- La4Zn3Ga (space group R-3m), (11-20) surface, 10.4 Å film: PBEsol density of electronic states g(E) within roughly 0.2 eV on either side of the Fermi level 0.896 states/eV per atom
- RuPdSi4 (space group R-3m): PBEsol+DMFT largest long-lived d-shell local moment in the paramagnetic state 0.059 μ_B, largest unscreened (instantaneous) d-shell local moment 1.358 μ_B
- Y3MnAl3Ge2 (space group P-62m): PBEsol (remark: not the ground state) incompressibility 94 GPa
- CoPdNi3 (space group R3m): r2SCAN magnetic moment 0.87 μB/atom
- Cu3Sn (space group I4/mmm), (100)-oriented surface, 9.6 Å film: r2SCAN+SOC surface energy σ 1.12 J/m²
- potassium tetrafluoronickelate(II) (K2NiF4) (space group I4/mmm): HSE06 (remark: not the ground state) theoretical bandgap energy 5.39 eV
- Na3BiO4 (space group I4/mmm): HSE06 theoretical bandgap energy 2.26 eV [observed: Na3BiO4 (monoclinic, P2/c): band gap 2.61 eV (powder)]
- YFe2BSi (space group I4mm), neutral Si-on-B antisite, 25-atom cell, from the pure elements: r2SCAN+rVV10 (remark: doubtful: it includes the strain energy of another functional's geometry) formation energy E_f -0.52 eV
- Sn3PO4F3 (space group P1), substitutional hydrogen on the oxygen site (H(O)) (1-fold site), 1 in 12: PBEsol theoretical largest gap near EF 2.320 eV, theoretical HOMO-LUMO energy gap ΔEHL 0.304 eV [observed: undoped Sn3PO4F3 (R3): band gap 4.31 eV (powder, 295 K, diffuse reflectance)]
- Ti2MoPd (space group Fm-3m), (110)-oriented surface, 8.8 Å film: HSE12s theoretical bandgap energy 0.00 eV
- Ca2Au3Bi (space group P6/mmm), substitutional zirconium on the calcium site (Zr(Ca)) (next to 12 Au and 2 Ca), 1 in 12: PET-OMat-S (machine-learned potential) substitutional energy 0.62 eV
- Ag2SnSb (space group P21/m): PBEsol density of electronic states g(E) within roughly 0.4 eV on either side of the Fermi level 0.379 states/eV per atom
- CsRbAg2S6 (space group C2): PBEsol volume 26.4 Å^3/atom
- Zr2Co3Si4 (space group Cmce), (110)-oriented surface, 7.2 Å film: r2SCAN+rVV10 vacuum work function 4.45 eV
- Hf6RuIn2 (space group P-62m), neutral Ru-on-Hf antisite (14-fold site), 27-atom cell, from the pure elements: r2SCAN+SOC (remark: doubtful: it includes the strain energy of another functional's geometry) formation energy E_f 0.54 eV
- In3SnBi (space group C2/m), (100)-oriented surface, 11.4 Å film: HSE06 vacuum work function 4.03 eV